In2BiSe (space group R-3m) / PET-OMat-S (machine-learned potential) / stiffness matrix element C44: 15.21 GPa / ν (Hill average): 0.405 / aggregate compressional wave velocity VP: 2.720 km s⁻¹ / transverse wave speed cT in a polycrystalline solid: 1.085 km s⁻¹ / θD from elastic constants: 119.4 K
LaRh2Zn2B (space group P4/mmm) / MACE-MPA-0 (machine-learned potential) / stiffness matrix element C44: 49.47 GPa / ν (Hill average): 0.280 / aggregate compressional wave velocity VP: 4.934 km s⁻¹ / transverse wave speed cT in a polycrystalline solid: 2.727 km s⁻¹ / θD from elastic constants: 352.9 K
ScKF4 (space group P4/mmm) / SevenNet-0 (machine-learned potential) / stiffness matrix element C44: 19.54 GPa / ν (Hill average): 0.287 / aggregate compressional wave velocity VP: 6.068 km s⁻¹ / transverse wave speed cT in a polycrystalline solid: 3.318 km s⁻¹ / θD from elastic constants: 457.9 K
InGaSTe (space group P-3m1) / rVV10 / stiffness matrix element C44: 10.07 GPa / ν (Hill average): 0.295
Mg2Y (space group I4/mmm) / MACE-MPA-0 (machine-learned potential) / stiffness matrix element C44: 32.81 GPa / ν (Hill average): 0.288 / aggregate compressional wave velocity VP: 4.459 km s⁻¹ / transverse wave speed cT in a polycrystalline solid: 2.433 km s⁻¹ / θD from elastic constants: 272.6 K
Mg2YAs2 (space group P-3m1) / PET-OMat-S (machine-learned potential) / stiffness matrix element C44: 42.43 GPa / ν (Hill average): 0.290 / aggregate compressional wave velocity VP: 5.048 km s⁻¹ / transverse wave speed cT in a polycrystalline solid: 2.744 km s⁻¹ / θD from elastic constants: 322.1 K
HfNb2VN4 (space group P3m1) / PET-OMat-S (machine-learned potential) / stiffness matrix element C44: 103.2 GPa / ν (Hill average): 0.298 / aggregate compressional wave velocity VP: 7.161 km s⁻¹ / transverse wave speed cT in a polycrystalline solid: 3.839 km s⁻¹ / θD from elastic constants: 582.1 K
GeSi10C (space group P3m1) / MACE-MPA-0 (machine-learned potential) / stiffness matrix element C44: 40.14 GPa / ν (Hill average): 0.266 / HV (empirical estimate): 6.686 GPa / aggregate compressional wave velocity VP: 7.236 km s⁻¹ / transverse wave speed cT in a polycrystalline solid: 4.086 km s⁻¹ / θD from elastic constants: 506.4 K
NaCuS (space group P4/nmm) / PET-OMAD-S (machine-learned potential) / stiffness matrix element C44: 26.68 GPa / ν (Hill average): 0.269 / aggregate compressional wave velocity VP: 4.622 km s⁻¹ / transverse wave speed cT in a polycrystalline solid: 2.600 km s⁻¹ / θD from elastic constants: 339.7 K
CsK2InCl6 (space group R3) / PET-MAD-S 1.6+D3(BJ) (machine-learned potential) / stiffness matrix element C44: 5.40 GPa / ν (Hill average): 0.403 / aggregate compressional wave velocity VP: 2.870 km s⁻¹ / transverse wave speed cT in a polycrystalline solid: 1.157 km s⁻¹ / θD from elastic constants: 121.1 K
Cd3HgS2Te2 (space group P3m1) / Stillinger-Weber (force field) / stiffness matrix element C44: 23.14 GPa / ν (Hill average): 0.290 / aggregate compressional wave velocity VP: 3.612 km s⁻¹ / transverse wave speed cT in a polycrystalline solid: 1.963 km s⁻¹ / θD from elastic constants: 212.1 K
TiAg2 (space group P4/nmm) / PET-OMat-S (machine-learned potential) / stiffness matrix element C44: 47.86 GPa / ν (Hill average): 0.354 / aggregate compressional wave velocity VP: 4.002 km s⁻¹ / transverse wave speed cT in a polycrystalline solid: 1.901 km s⁻¹ / θD from elastic constants: 244.8 K
Y3AsBi2 (space group P-3m1) / MACE-MPA-0 (machine-learned potential) / stiffness matrix element C44: 47.15 GPa / ν (Hill average): 0.258 / aggregate compressional wave velocity VP: 3.771 km s⁻¹ / transverse wave speed cT in a polycrystalline solid: 2.153 km s⁻¹ / θD from elastic constants: 231.1 K
Ti4CuGaN2 (space group P-6m2) / PET-OMat-S (machine-learned potential) / stiffness matrix element C44: 72.05 GPa / ν (Hill average): 0.265 / aggregate compressional wave velocity VP: 6.705 km s⁻¹ / transverse wave speed cT in a polycrystalline solid: 3.792 km s⁻¹ / θD from elastic constants: 535.6 K
ScAl5N6 (space group P31m) / PET-OMAD-S (machine-learned potential) / stiffness matrix element C44: 97.56 GPa / ν (Hill average): 0.278 / aggregate compressional wave velocity VP: 9.750 km s⁻¹ / transverse wave speed cT in a polycrystalline solid: 5.405 km s⁻¹ / θD from elastic constants: 806.1 K
Na2ZrCl6 (space group R-3) / PET-OMAD-S+D3(BJ) (machine-learned potential) / stiffness matrix element C44: 8.54 GPa / ν (Hill average): 0.253
BaZn2Si (space group R-3m) / MACE-MPA-0 (machine-learned potential) / stiffness matrix element C44: 20.95 GPa / ν (Hill average): 0.298 / aggregate compressional wave velocity VP: 3.606 km s⁻¹ / transverse wave speed cT in a polycrystalline solid: 1.935 km s⁻¹ / θD from elastic constants: 220.8 K
TaRu3Si2 (space group P4/mmm) / PET-OMat-S (machine-learned potential) / stiffness matrix element C44: 75.58 GPa / ν (Hill average): 0.332 / aggregate compressional wave velocity VP: 5.767 km s⁻¹ / transverse wave speed cT in a polycrystalline solid: 2.893 km s⁻¹ / θD from elastic constants: 403.8 K
WS2O (space group P6/mmm) / PET-MAD-S 1.6 (machine-learned potential) / stiffness matrix element C44: 36.51 GPa / maximum phonon frequency at Γ (simulation cell): 562.5 1/cm / ν (Hill average): 0.243 / aggregate compressional wave velocity VP: 6.314 km s⁻¹ / transverse wave speed cT in a polycrystalline solid: 3.679 km s⁻¹ / θD from elastic constants: 431.7 K
AgCuHgGeS4 (space group I-4) / PBEsol / stiffness matrix element C44: 30.47 GPa / ν (Hill average): 0.360 / aggregate compressional wave velocity VP: 4.242 km s⁻¹ / transverse wave speed cT in a polycrystalline solid: 1.983 km s⁻¹ / θD from elastic constants: 241.4 K
ZrNiSn (space group P6_3mc) / MACE-MPA-0 (machine-learned potential) / stiffness matrix element C44: 94.32 GPa / ν (Hill average): 0.247 / aggregate compressional wave velocity VP: 5.314 km s⁻¹ / transverse wave speed cT in a polycrystalline solid: 3.082 km s⁻¹ / θD from elastic constants: 384.4 K [expt.: ZrNiSn (F-43m): Debye temperature 398 K (from elastic constants, speeds of sound); ZrNiSn (half-Heusler, F-43m): Poisson's ratio 0.249 (polycrystal, RUS)]
Co5Al4Si (space group P4/mmm) / SevenNet-0 (machine-learned potential) / stiffness matrix element C44: 109.2 GPa / ν (Hill average): 0.333 / aggregate compressional wave velocity VP: 6.902 km s⁻¹ / transverse wave speed cT in a polycrystalline solid: 3.451 km s⁻¹ / θD from elastic constants: 512.0 K
Fr2NbSeICl4 (space group I4mm) / PBEsol / stiffness matrix element C44: 5.38 GPa / maximum phonon frequency at Γ (simulation cell): 341.0 1/cm / ΔE_mix vs. I4mm Fr2NbSeCl5 and I4mm Fr2NbSeI5: 0.501 meV atom⁻¹ / ν (Hill average): 0.276 / aggregate compressional wave velocity VP: 1.864 km s⁻¹ / transverse wave speed cT in a polycrystalline solid: 1.037 km s⁻¹
calcite-type InBO3 / PBEsol / stiffness matrix element C44: 67.84 GPa / maximum phonon frequency at Γ (simulation cell): 1222 1/cm / ν (Hill average): 0.311 / aggregate compressional wave velocity VP: 6.907 km s⁻¹ / transverse wave speed cT in a polycrystalline solid: 3.619 km s⁻¹ / θD from elastic constants: 550.1 K